CeB4 (P4/mbm); PBEsol; cell volume per atom: 10.3 A^3/atom [lab value: volume = 10.64 Å³/atom (diffraction)]
monoclinic CuP$_{2}$ (P2$_{1}$/c, monoclinic); B3LYP; theoretical band-gap energy: 2.03 eV [lab value: band gap = 1.55 eV (optical absorption edge at room temperature)]
B1 MnO; MS2; formation enthalpy: -1.52 eV/atom [lab value: formation enthalpy = -385.35 kJ/mol (298 K)]
orthorhombic IrSe$_{2}$ (Pnma, orthorhombic); HSEsol; theoretical lowest direct bandgap: 1.15 eV
cubic perovskite RbCaF$_{3}$; AM05; isotropic modulus of rigidity: 27.0 GPa; orientation-averaged Young's modulus: 68.1 GPa; effective isotropic Poisson ratio: 0.264; C$_{11}$: 103 GPa; C$_{12}$: 20.6 GPa; C$_{13}$: 20.6 GPa [lab value: shear modulus = 27.28 GPa (perovskite, 298 K, Hill average of measured single-crystal constants, ultrasonic pulse), Poisson's ratio = 0.27 (perovskite, 298 K, Hill average of measured single-crystal constants, ultrasonic pulse)]
monoclinic BaAl$_{4}$Se$_{7}$ (Pc, monoclinic); LAK; cell volume per atom: 27.6 A^3/atom [lab value: volume = 25.32 Å³/atom (93 K, diffraction)]
full-Heusler LiPd$_{2}$Ge; r2SCAN0; cell volume per atom: 13.4 A^3/atom
ZnB12O14(OH)10 (No. 14); optB88-vdW; cell volume per atom: 8.9 A^3/atom [lab value: volume = 8.94 Å³/atom (296 K, diffraction)]
MgO, r2SCAN+rVV10 optimized structure; r²SCAN; high-frequency relative permittivity: 2.99 [lab value: electronic permittivity = 3 (NaCl type)]
alpha-Mn$_{3}$O$_{4}$; rVV10; theoretical band-gap energy: 0.78 eV
KCl; PBE+D3; high-frequency relative permittivity: 2.34 [lab value: electronic permittivity = 2.13 (NaCl type)]
rutile TiO$_{2}$; PBE; unit cell dimension a: 4.642 Å; lattice constant c: 2.963 Å [lab value: a = 4.584, c = 2.953 Å (rutile)]